Task: estimate the MACE-MPA-0 (machine-learned potential) result for AlAg (space group P3m1).
Answer: mean atomic volume 16.9 A^3/atom
When AlAg (R-3m) is measured, the volume is 17.18 Å³/atom (diffraction).